Q: What does PBE+D3(BJ) give for the (001) surface of rock-salt AlAs (Fm-3m) (13.3 Å film)?
A: The computed band gap is 0.00 eV.
In the lab, bulk AlAs (F-43m) shows a band gap of 2.16 eV (298 K).

Task: estimate the optB86b-vdW result for V_{S}⁰ (site 2 of 2) in BaO₈PbS₂ (Pmc2₁, #26) (24-atom cell, from the pure elements) (remark: doubtful: it includes the strain energy of another functional's geometry).
Answer: defect formation energy 8.98 eV

Q: What does DFT-r2SCAN give for Te_{In}⁰ (site 1 of 3) in GaInTe₂ (Pm, #6) (24-atom cell, from the pure elements) (remark: doubtful: it includes the strain energy of another functional's geometry)?
A: The defect formation energy is 1.23 eV.

Q: What does DFT-r2SCAN give for wurtzite InN (P6₃mc, #186) (remark: doubtful: so small a gap may close between the k-points)?
A: The computed band gap is 0.07 eV.
In the lab, it shows a band gap of 0.7 eV (approximate).

Task: estimate the DFT-PBEsol result for Cd substituting for Ga (site 1 of 8) in In2Ga8As5Sb5 (P1) (1 in 16).
Answer: computed gap between filled and empty levels 0.000 eV

Task: estimate the r2SCAN+D3(BJ)+SOC result for a (100) film of Na3Sn (about 10 Å thick, with La for the outermost Na).
Answer: work function 2.92 eV

Task: estimate the LDA+SOC result for a sheet of Pt3S3Te2Se (remark: doubtful: it includes the strain energy of another functional's geometry).
Answer: energy of formation -0.28 eV/atom

Task: estimate the DFT-PBEsol result for HfPtGe2 (Pmn21).
Answer: energy of formation -0.54 eV/atom

Task: estimate the DFT-PBEsol result for V_{N}⁰ (next to 2 Hf and 4 Ti) in HfN₂Ti (P4/mmm, #123) (32-atom cell).
Answer: density of states within about 0.4 eV of the Fermi level 0.396 states/eV per atom

Task: estimate the r2SCAN+SOC result for the (0001) surface of Nb3S4 (P63/m) (6.7 Å film).
Answer: density of states within about 0.2 eV of the Fermi level 0.477 states/eV per atom

Q: What does DFT-PBE give for Ag₃Br₄Cu (P4̄3m, #215)?
A: The bulk modulus is 31 GPa.

Task: estimate the DFT-HSE06 result for the (001) surface of rock-salt CdS (Fm-3m) (8.1 Å film).
Answer: electron affinity 4.69 eV
Experimentally, CdS (P63mc) has an electron affinity of 4.8 eV (single crystal, photoemission).

Task: estimate the PET-OMAD-S (machine-learned potential) result for P_{S} in SSn₂Te (R3̄m, #166) (1 in 7).
Answer: substitution energy 0.88 eV

Q: What does DFT-r2SCAN give for Al₂As₃Ga₂Sb (Pmm2, #25)?
A: The energy of formation is -0.44 eV/atom.

Q: What does DFT-PBE give for a sheet of HfSnSe2Te2 (P2/m) (1 layer) (remark: doubtful: the k-mesh, or the interpolation on it, may be too coarse)?
A: The density of states within about 0.2 eV of the Fermi level is 0.294 states/eV per atom.

Q: What does DFT-PBEsol give for AgSe (110) (F4̄3m, #216) (12.4 Å film)?
A: The mean distance to the nearest neighbour is 2.510 Å, the distance between the film's outermost nuclei is 10.70 Å and the shortest distance between two atoms is 2.504 Å.

Task: estimate the optB88-vdW result for I_{Te} (site 1 of 5) in Hf₄Se₃Te₅ (P3m1, #156) (1 in 15) (remark: doubtful: the cell isn't fully relaxed).
Answer: substitution energy -0.31 eV

Q: What does DFT-r2SCAN give for an isolated sheet of NbS₈TaW₂?
A: The work function is 6.04 eV.

Q: What does DFT-PBEsol give for the (10-10) surface of Li5Bi (R32) (6.1 Å film)?
A: The density of states within about 0.2 eV of the Fermi level is 0.399 states/eV per atom.

Task: estimate the DFT-PBEsol result for V_{C}⁰ (next to 1 Ge and 3 Si) in C₂GeSi (P3m1, #156) (under -1% of biaxial strain in the (0001) plane, 32-atom cell).
Answer: mean outward shift of the defect site's first shell of neighbours 0.039 Å and largest shift of a host atom 0.147 Å

Q: What does DFT-PBEsol give for CoNiSi₂Zr (100) (I4̄m2, #119) (7.4 Å film)?
A: The net moment is 0.00 μB/atom.

Task: estimate the DFT-r2SCAN result for Hfᵢ⁰ in face-centered cubic Hf (27-atom cell).
Answer: density of states within about 0.4 eV of the Fermi level 1.187 states/eV per atom

Task: estimate the DFT (LDA) result for Ta₃W₅ (Pmmm, #47).
Answer: density of states within about 0.4 eV of the Fermi level 0.516 states/eV per atom

Task: estimate the DFT (LDA) result for Te_{Sb} (site 1 of 5) in Al₂In₄PSb₅ (P3m1, #156) (1 in 15).
Answer: computed gap between filled and empty levels 0.000 eV

Task: estimate the DFT-PBE result for C54 Si₂Ti (110) (Fddd, #70) (8.2 Å film).
Answer: work function 4.02 eV
Experimentally, Si2Ti (Fddd) has a work function of 4 eV (approximate mid-value of reported values).

Task: estimate the DFT-PBE result for IrSi₂Ti (P2₁/m, #11).
Answer: density of states within about 0.2 eV of the Fermi level 0.538 states/eV per atom

Q: What does DFT (LDA) give for C₂NbTa (P6̄m2, #187)?
A: The volume is 11.2 Å³/atom.

Q: What does DFT-PBEsol give for AgCuNiSn (Pmn21)?
A: The energy of formation is -0.02 eV/atom.

Q: What does DFT-r2SCAN give for As₂Mg₃P₄ (P4̄3m, #215)?
A: The volume is 22.4 Å³/atom.

Task: estimate the SCAN result for RhSi (010) (P2₁/c, #14) (6.9 Å film) (remark: doubtful: it includes the strain energy of another functional's geometry).
Answer: surface energy 1.87 J/m2

Task: estimate the DFT-PBE result for the (010) surface of AlBN2 (Pmc21) (15.1 Å film).
Answer: ionization energy 5.22 eV

Task: estimate the DFT-PBE result for Al₂BIn₂P₅ (010) (Cm, #8) (5.8 Å film).
Answer: computed smallest direct gap 0.466 eV